Calculated properties

r2SCAN meta-GGA predicts that MoW4Nb3 (#139) (at 2.5 GPa) has a lattice constant a of 4.522 Å, a c of 25.65 Å, a D_calc of 14.06 g/cm^3, a mean nearest-neighbour distance of 2.765 Å, a distance from niobium to the closest atom in its first coordination shell of 2.754 Å and a d_max from Nb to its first coordination shell of 2.791 Å.

r2SCAN meta-GGA gives Pt5Cu2Al7 (Cmmm) (-1.6% biaxial strain in the (001) plane) a lattice constant a of 4.046 Å, a b lattice parameter of 28.33 Å, a c of 3.380 Å, a D_calc of 11.07 g/cm^3, a mean nearest-neighbour distance of 2.613 Å and a distance from copper to the closest atom in its first coordination shell of 2.603 Å.

In experiments on SrZrO3 (Pnma), a = 4.1 Å (perovskite, on the paper's own axes) and the density is 5.45 g/cm³. HSE06 hybrid DFT predicts that SrZrO3 (Pnma) has a lattice constant a of 5.826 Å, a b lattice parameter of 8.191 Å, a c of 5.779 Å, a D_calc of 5.463 g/cm^3, a mean nearest-neighbour distance of 2.179 Å and a distance from strontium to the closest atom in its first coordination shell of 2.519 Å.

DFT (PBEsol) predicts that iron monostannide (#12) (no spin) has a lattice constant a of 12.42 Å, a b lattice parameter of 4.091 Å, a c of 5.157 Å, a D_calc of 9.096 g/cm^3 and a mean nearest-neighbour distance of 2.535 Å.

HSE06+D3 gives CH4N2O (#14) (remark: doubtful: two programs disagree under rVV10) a lattice constant a of 3.646 Å.

HSE06 hybrid DFT gives MgHg3S4 (R3m) (-1% uniaxial strain along [1-100]) a lattice constant a of 4.125 Å, a c of 40.58 Å, a D_calc of 6.237 g/cm^3, a mean nearest-neighbour distance of 2.519 Å, a distance from sulfur to the closest atom in its first coordination shell of 2.450 Å and a d_max from S to its first coordination shell of 2.565 Å.

HSE06 hybrid DFT gives VRbN2 (#227) a lattice constant a of 8.211 Å, a D_calc of 3.945 g/cm^3 and a mean nearest-neighbour distance of 2.184 Å.

Experimentally, unstrained Li3Sb (P63/mmc) has a = 4.689, c = 8.328 Å. Experimentally, unstrained Li3Sb (α, Na3As type, P63/mmc) has a density of 2.96 g/cm³ (high-temperature modification). DFT (PBEsol) gives hexagonal Li3Sb (P63/mmc) (+1.2% biaxial strain in the (0001) plane) a lattice constant a of 4.699 Å, a c of 8.254 Å, a D_calc of 3.001 g/cm^3, a mean nearest-neighbour distance of 2.699 Å, a distance from antimony to the closest atom in its first coordination shell of 2.713 Å and a d_max from Sb to its first coordination shell of 3.027 Å.

DFT (PBEsol) gives GaHgGd (#194) (-1% uniaxial strain along [1-100]) a lattice constant a of 4.579 Å, a c of 7.173 Å, a D_calc of 10.84 g/cm^3, a mean nearest-neighbour distance of 2.822 Å, a distance from gallium to the closest atom in its first coordination shell of 2.641 Å and a d_max from Ga to its first coordination shell of 2.657 Å.

r2SCAN meta-GGA gives Bi4Sc2Ba3 (#12) (+0.75% biaxial strain in the (100) plane) a lattice constant a of 15.77 Å, a b lattice parameter of 4.990 Å, a c of 10.89 Å, a D_calc of 6.159 g/cm^3, a mean nearest-neighbour distance of 3.080 Å and a distance from scandium to the closest atom in its first coordination shell of 2.809 Å.

r2SCAN meta-GGA predicts that Bi2AlS4I (C2/m) (-2% biaxial strain in the (001) plane) has a lattice constant a of 11.91 Å, a b lattice parameter of 3.755 Å, a c of 10.35 Å, a D_calc of 5.611 g/cm^3, a mean nearest-neighbour distance of 2.599 Å and a distance from sulfur to the closest atom in its first coordination shell of 2.377 Å.

r2SCAN meta-GGA predicts that SnCd4O5 (#79) has a lattice constant a of 7.397 Å, a c of 5.020 Å, a D_calc of 7.840 g/cm^3 and a mean nearest-neighbour distance of 2.238 Å.

r2SCAN meta-GGA gives Cu6NbTi2 (#191) (at 4.5 GPa) a lattice constant a of 7.278 Å, a c of 2.520 Å, a D_calc of 8.186 g/cm^3, a mean nearest-neighbour distance of 2.438 Å and a mean distance d_avg of the 14 nearest atoms from the Nb site of 2.714 Å.

Experimentally, unstrained VRbBr3 (P63/mmc) has a = 7.408, c = 6.28 Å (diffraction). r2SCAN meta-GGA predicts that VRbBr3 (#194) (-1.5% uniaxial strain along [1-100]) has a lattice constant a of 7.380 Å, a c of 6.462 Å, a D_calc of 4.057 g/cm^3, a mean nearest-neighbour distance of 2.850 Å, a distance from vanadium to the closest atom in its first coordination shell of 2.639 Å and a d_max from V to its first coordination shell of 2.644 Å.

r2SCAN meta-GGA gives Rh2Y5O12 (#12) a lattice constant a of 12.28 Å, a b lattice parameter of 5.869 Å, a c of 7.221 Å, a D_calc of 5.629 g/cm^3, a mean nearest-neighbour distance of 2.114 Å and a cell angle beta (conventional cell) of 107.2 deg.

r2SCAN meta-GGA gives Ru6TiSi5 (#65) (-1% uniaxial strain along [010]) a lattice constant a of 4.167 Å, a b lattice parameter of 12.34 Å, a c of 5.876 Å, a D_calc of 8.735 g/cm^3, a mean nearest-neighbour distance of 2.505 Å and a distance from ruthenium to the closest atom in its first coordination shell of 2.485 Å.

HSE06 hybrid DFT gives Pb6S2SeTe3 (#47) (-0.75% biaxial strain in the (001) plane) a lattice constant a of 4.417 Å, a b lattice parameter of 6.276 Å, a c of 13.43 Å, a D_calc of 7.890 g/cm^3, a mean nearest-neighbour distance of 3.124 Å and a distance from lead to the closest atom in its first coordination shell of 3.100 Å.

HSE06+D3 predicts that C18H10F6 (#2) has a lattice constant a of 6.866 Å, a b lattice parameter of 7.222 Å, a c of 7.309 Å, a D_calc of 1.613 g/cm^3, a mean nearest-neighbour distance of 1.194 Å and a distance from fluorine to the closest atom in its first coordination shell of 1.343 Å.

HSE06 hybrid DFT gives BiLaKCsSe4 (#10) a lattice constant a of 7.613 Å, a b lattice parameter of 4.390 Å, a c of 8.482 Å, a D_calc of 5.132 g/cm^3, a mean nearest-neighbour distance of 3.123 Å and a cell angle beta (conventional cell) of 107.4 deg.

r2SCAN meta-GGA predicts that SnSi4C5 (#8) has a lattice constant a of 10.53 Å, a b lattice parameter of 3.168 Å, a c of 7.787 Å, a D_calc of 4.274 g/cm^3, a mean nearest-neighbour distance of 1.904 Å and a cell angle beta (conventional cell) of 119.4 deg.

r2SCAN meta-GGA gives Sr4SiGeO8 (Cmmm) a lattice constant a of 5.334 Å, a b lattice parameter of 12.33 Å, a c of 5.334 Å, a D_calc of 5.485 g/cm^3 and a mean nearest-neighbour distance of 2.040 Å.

r2SCAN+D3(BJ) gives Pt3Sn2S5Se5 (#156) (at 4 GPa) a lattice constant a of 3.662 Å, a c of 25.61 Å, a D_calc of 7.693 g/cm^3, a mean nearest-neighbour distance of 2.502 Å, a distance from sulfur to the closest atom in its first coordination shell of 2.414 Å and a d_max from S to its first coordination shell of 2.570 Å.

r2SCAN meta-GGA predicts that HgPb4SeTe4 (#107) has a lattice constant a of 4.497 Å, a c of 32.51 Å, a D_calc of 8.176 g/cm^3 and a mean nearest-neighbour distance of 3.099 Å.

In the lab, LiBr (Fm-3m) shows a density of 3.464 g/cm³ (298 K, given as specific gravity). DFT (PBEsol) gives wurtzite LiBr (P63mc) a lattice constant a of 4.138 Å, a c of 6.610 Å, a D_calc of 2.943 g/cm^3, a mean nearest-neighbour distance of 2.514 Å and a shortest distance between lithium and a neighbouring atom of 2.514 Å.

r2SCAN meta-GGA gives InGaAsSb (P4/mmm) (at 0.5 GPa) a lattice constant a of 4.015 Å, a c of 5.821 Å, a D_calc of 6.746 g/cm^3, a mean nearest-neighbour distance of 2.839 Å, a distance from indium to the closest atom in its first coordination shell of 2.839 Å and a d_max from In to its first coordination shell of 2.910 Å.

Experiment gives Xe (fcc, Fm-3m) a density of 3.78 g/cm³ (4 K). HSE06+D3 gives xenon (#229) a lattice constant a of 5.267 Å, a D_calc of 2.984 g/cm^3, a mean nearest-neighbour distance of 4.561 Å, a distance from xenon to the closest atom in its first coordination shell of 4.561 Å and a d_max from Xe to its first coordination shell of 4.561 Å.

HSE06 hybrid DFT gives HfCa2O4 (#139) (at 15 GPa) a lattice constant a of 3.927 Å, a c of 11.70 Å, a D_calc of 5.938 g/cm^3, a mean nearest-neighbour distance of 2.024 Å and an average distance from the Ca site to its first coordination shell of 2.112 Å.

r2SCAN meta-GGA predicts that AgPtIr2W4 (#25) (-1% biaxial strain in the (001) plane) has a lattice constant a of 2.736 Å, a b lattice parameter of 4.443 Å, a c of 9.924 Å, a D_calc of 19.58 g/cm^3, a mean nearest-neighbour distance of 2.734 Å and a distance from iridium to the closest atom in its first coordination shell of 2.732 Å.

r2SCAN meta-GGA gives NiAgCu5 (R3m) (+1% biaxial strain in the (0001) plane) a lattice constant a of 2.625 Å, a c of 43.49 Å, a D_calc of 9.299 g/cm^3, a mean nearest-neighbour distance of 2.516 Å, a distance from nickel to the closest atom in its first coordination shell of 2.467 Å and a d_max from Ni to its first coordination shell of 2.703 Å.

r2SCAN meta-GGA gives cesium lead triiodide (#63) (+1.6% biaxial strain in the (001) plane) a lattice constant a of 4.859 Å, a b lattice parameter of 16.10 Å, a c of 12.27 Å, a D_calc of 4.989 g/cm^3, a mean nearest-neighbour distance of 3.380 Å and a distance from cesium to the closest atom in its first coordination shell of 3.887 Å.

Measurements on unstrained KTcO4 (scheelite, I41/a) find a = 5.654 Å (X-ray diffraction). DFT (PBEsol) gives scheelite-type KTcO4 (I41/a) (-1.6% biaxial strain in the (001) plane) a lattice constant a of 5.564 Å, a c of 12.78 Å, a D_calc of 3.376 g/cm^3, a mean nearest-neighbour distance of 1.891 Å, a distance from oxygen to the closest atom in its first coordination shell of 1.712 Å and a d_max from O to its first coordination shell of 1.712 Å.

HSE06 hybrid DFT gives MoPb3O6 (#12) (-3% biaxial strain in the (001) plane) a lattice constant a of 9.631 Å, a b lattice parameter of 5.602 Å, a c of 6.451 Å, a D_calc of 8.951 g/cm^3, a mean nearest-neighbour distance of 2.056 Å and a distance from oxygen to the closest atom in its first coordination shell of 1.849 Å.